{"compound": "TiZnPb₂", "space_group": "P4/mmm", "method": "r²SCAN", "remark": "without LO-TO splitting", "highest-frequency Γ mode without LO–TO splitting [cm^-1]": 164}
{"compound": "Pd₅Cu₃", "space_group": "P4/mmm", "system": "at the lattice parameters of Au₅Cu₃", "method": "MACE-MPA-0 (machine-learned potential)", "elastic stiffness constant C44 [GPa]": 56.41, "Poisson's ratio from the Hill-averaged bulk and shear moduli": 0.324, "longitudinal sound velocity vl (polycrystalline) [km s⁻¹]": 3.586, "transverse wave speed cT in a polycrystalline solid [km s⁻¹]": 1.829, "elastic Debye temperature θD [K]": 242.8}
{"compound": "HfV₂In", "space_group": "P4/mmm", "method": "PBEsol", "remark": "not the ground state; doubtful", "average volume per atom [Å³ per atom]": 16.7}
{"compound": "WAs", "space_group": "Cmcm", "system": "-3% isotropic strain within the (001) plane", "method": "PET-OMAD-S (machine-learned potential)", "average volume per atom [Å³ per atom]": 15.2}
{"compound": "Li₂CdSiSe₃Te", "space_group": "Cm", "system": "pressure: 0.5 GPa", "method": "r2SCAN0", "calculated band gap [eV]": 3.33}
{"compound": "Nb₂MoWS₆Se₂", "space_group": "P1", "system": "-3% isotropic strain within the (001) plane", "method": "LDA", "remark": "doubtful: the cells may differ in a second way, such as a distortion that only some of them made, so their differences needn't come from the stated change", "mean density of states in a window of roughly ±0.4 eV centred on EF [states/eV per atom]": 0.503}
{"compound": "Cd₂ZnSSe₂", "space_group": "Cmc2₁", "system": "-2.4% [100] uniaxial strain", "method": "PET-OMat-S (machine-learned potential)", "strain-induced change in total energy [meV per atom]": 2.620, "uniaxial tensile stress (negative in compression) [GPa]": -1.326}
{"compound": "ZrAs₂O₆F₂", "space_group": "P-3m1", "system": "+2.4% strain along [0001], no Poisson relaxation", "method": "SevenNet-0+D3(BJ) (machine-learned potential)", "strain-induced change in total energy [meV per atom]": 0.528, "uniaxial tensile stress (negative in compression) [GPa]": 0.416}
{"compound": "Mg₂GeSn₃O₆", "space_group": "Cm", "method": "MACE-MPA-0 (machine-learned potential)", "remark": "doubtful: it relaxed to a cell whose proportions differ from the given one's by over 8%", "B0 [GPa]": 58}
{"compound": "Pt₃Fe₃Cu₂", "space_group": "Cmmm", "system": "at the lattice parameters of Ni₃Fe₃Cu₂", "method": "r²SCAN", "mean density of states in a window of roughly ±0.2 eV centred on EF [states/eV per atom]": 0.504, "near-EF spin polarization [%]": -51.60, "largest single-site spin moment (m_max) [μ_B]": 3.092}
{"compound": "MgZn₂O₃", "space_group": "P-3m1", "system": "-0.8% isotropic strain within the (0001) plane", "method": "r²SCAN", "calculated band gap [eV]": 2.25, "experimental value": "MgZn2O3 (alloy, P63mc): band gap = 3.99 eV (film, optical transmission)"}
{"compound": "MoMn₂AlB₄", "space_group": "Pmmm", "method": "MACE-MPA-0 (machine-learned potential)", "lowest q = 0 optical phonon frequency ν_opt (minus sign if imaginary) [cm^-1]": 138.5}